Q: What does DD-PBE0 give for Al4Te3SeAt4 (P1) (at p = 0.5 GPa)?
A: The theoretical bandgap is 2.17 eV.

Q: What does QSGW give for germylrubidium (RbGeH3) (R3m) (in the unit cell of CsGeH3)?
A: The theoretical bandgap is 3.91 eV.

Q: What does r²SCAN+D3(BJ) give for Sr2ScSbO6 (I4/m)?
A: The theoretical bandgap is 4.57 eV.

Q: What does HSE06 give for ScPtPdIn (F-43m) (ε_biax = -2.4% in the (111) plane)?
A: The theoretical bandgap is 0.00 eV.

Q: What does RS-DDH give for K2TlVSe4 (I-42m)?
A: The theoretical bandgap is 2.46 eV.

Task: estimate the r²SCAN+rVV10 result for AgCuAl2O4 (P-6m2) (ε_biax = +1% in the (0001) plane).
Answer: theoretical bandgap 1.34 eV

Task: estimate the HSE06 result for Tl2FBr (R-3m).
Answer: theoretical bandgap 2.48 eV

Q: What does LDA give for NaLi2Au3C6 (R32)?
A: The theoretical bandgap is 1.02 eV.

Task: estimate the GLLB-SC result for chalcopyrite zinc tin phosphide (I-42d).
Answer: theoretical bandgap 1.62 eV
Experimentally, ZnSnP2 (I-42d) has a band gap of 1.45 eV (chalcopyrite).

Task: estimate the DD-RSH-CAM result for NaIrS2 (R-3m).
Answer: theoretical bandgap 2.46 eV

Task: estimate the HSE06+D3(BJ) result for zirconium trisulfide (ZrS3) (P21/m).
Answer: theoretical bandgap 1.89 eV
Experimentally, ZrS3 (P21/m) has a band gap of 2.0 eV (roughly, at an unstated temperature).

Q: What does LAK give for LaSF (R-3m)?
A: The theoretical bandgap is 3.43 eV.
In experiments on LaSF (tetragonal, PbFCl type, P4/nmm), the optical gap is 3.0 eV (diffuse reflectance).

Task: estimate the PBEsol result for Ba2NaIn (Immm).
Answer: theoretical bandgap 0.00 eV

Q: What does HSE06 give for InGaAl2N3Sb (Pm)?
A: The theoretical bandgap is 0.00 eV.

Task: estimate the r2SCAN result for ordered MgSe0.5Te0.5 (R3m) (ε_biax = -3.6% in the (0001) plane).
Answer: theoretical bandgap 2.19 eV

Q: What does HSE06 give for WSi (P4/nmm)?
A: The theoretical bandgap is 0.00 eV.

Task: estimate the rev-vdW-DF2 result for InCdBiBr6 (P312).
Answer: theoretical bandgap 2.58 eV

Q: What does PBEsol give for YCu4Si2 (I4/mmm)?
A: The theoretical bandgap is 0.00 eV.

Task: estimate the HSE06 result for HfMoWC2 (R3m).
Answer: theoretical bandgap 0.00 eV

Task: estimate the evGW@r²SCAN result for Sr2TlInCl2Br4 (Pm).
Answer: theoretical bandgap 5.37 eV

Q: What does r2SCAN give for AlGa3Te6 (P1)?
A: The theoretical bandgap is 1.09 eV.

Task: estimate the DD-RSH-CAM result for lanthanum fluoride selenide (LaSeF) (Cmcm).
Answer: theoretical bandgap 4.36 eV
Measurements on LaSeF (P4/nmm) find a band gap of 2.2 eV.

Task: estimate the LDA result for NaAuF6 (R-3m) (at 1.5 GPa).
Answer: theoretical bandgap 1.52 eV

Q: What does HSE06 give for NiCu4In (P6/mmm)?
A: The theoretical bandgap is 0.00 eV.

Q: What does DSH give for half-Heusler TaRuSb?
A: The theoretical bandgap is 1.16 eV.

Q: What does HISS give for PZT 50/50 (Pb2ZrTiO6) (Cm) (ε_biax = -3% in the (010) plane)?
A: The theoretical bandgap is 3.94 eV.

Q: What does r2SCAN give for Sc5RuAl4 (P4/mmm)?
A: The theoretical bandgap is 0.00 eV.

Q: What does PBE0 give for Ca4SSe2Te (P-4m2)?
A: The theoretical bandgap is 4.31 eV.

Task: estimate the HSE06 result for CaRu2GeAs (I4mm) (ε_biax = -0.5% in the (100) plane).
Answer: theoretical bandgap 0.00 eV

Task: estimate the DD-r²SCANH result for GeZrSnO6 (Cm).
Answer: theoretical bandgap 4.89 eV

Q: What does mTASK give for RbLi2InBr5Cl (P1)?
A: The theoretical bandgap is 4.56 eV.

Q: What does PBEsol give for Sc3In2GaN6 (P-3m1)?
A: The theoretical bandgap is 1.72 eV.